LaPd2Al (space group R-3m, rhombohedral) was studied in r2SCAN, where its V/N equals 20.9 Å^3/atom.

Hg3S2Se (space group Imm2) was studied in Stillinger-Weber (force field), where its V/N equals 26.1 Å^3/atom.

Bi3InSe6 (space group R3m, rhombohedral) was studied in PET-OMAD-S+D3(BJ) (machine-learned potential), where its V/N equals 25.7 Å^3/atom.

Within LDA, SrAl2S4 (space group I422, tetragonal) (-0.8% biaxial strain in the (110) plane) is found to have a V/N of 21.8 Å^3/atom.

Within PBEsol, Ti2GeSi3 (space group Cm) is found to have a V/N of 14.3 Å^3/atom.

RbLiZnSe2 (space group I-4m2) was studied in LDA, where its V/N equals 22.4 Å^3/atom.

In2B4As3Sb3 (space group P3m1) was studied in PET-MAD-S 1.6 (machine-learned potential), where its V/N equals 20.4 Å^3/atom.

Within HSE12s, Cu2HfP2 (space group P-3m1, trigonal) (at 4 GPa) is found to have a V/N of 15.1 Å^3/atom.

PdNiCuSi (space group I-4m2, tetragonal) was studied in HSE06, where its V/N equals 12.1 Å^3/atom.

CsAgSnCl6 (space group P312, trigonal) was studied in rSCAN, where its V/N equals 34.4 Å^3/atom.

Within HSE06, YSc2InN4 (space group Cmmm, orthorhombic) (+0.5% biaxial strain in the (001) plane) is found to have a V/N of 12.6 Å^3/atom.

FrYSe2 (space group R-3m, rhombohedral) (+1.6% uniaxial strain along [11-20]) was studied in PET-MAD-S 1.6 (machine-learned potential), where its V/N equals 34.2 Å^3/atom.

ScInCl4Br2 (space group C2) was studied in rVV10, where its V/N equals 28.0 Å^3/atom.

MgCdGe2Bi3As (space group P1) was studied in PET-OMat-S (machine-learned potential), where its V/N equals 33.2 Å^3/atom.

KYIn2I5Cl (space group P1, triclinic) was studied in r2SCAN, where its V/N equals 44.5 Å^3/atom.

Within MS2, SnGeSi4 (space group I-4m2, tetragonal) (-2.25% biaxial strain in the (001) plane) is found to have a V/N of 21.8 Å^3/atom.

Mg3Nb2 (space group R-3m) was studied in r²SCAN+SOC, where its V/N equals 19.8 Å^3/atom.

Cu2TeBr6 (space group R-3, rhombohedral) was studied in vdW-DF2, where its V/N equals 31.8 Å^3/atom.

Ru2SiGe3 (space group P3m1) was studied in TPSS, where its V/N equals 16.8 Å^3/atom.

Mg2Pd3Sn2 (space group R3m, rhombohedral) was studied in HSE06, where its V/N equals 18.4 Å^3/atom.

Within PET-OMat-S (machine-learned potential), TiSiC2 (space group P-4m2, tetragonal) (at 5 GPa) is found to have a V/N of 11.6 Å^3/atom.

Sr2CdAs2 (space group Cmc2_1, orthorhombic) was studied in PBEsol, where its V/N equals 28.0 Å^3/atom. In experiments on it, the volume is 28.52 Å³/atom (150 K, diffraction).

Within r2SCAN, TaPt3 (space group Fmmm) is found to have a V/N of 15.6 Å^3/atom. As measured, TaPt3 (Pmmn) has a volume of 15.39 Å³/atom (diffraction).

GeSSe (space group Pmn2_1, orthorhombic) was studied in rVV10, where its V/N equals 22.0 Å^3/atom.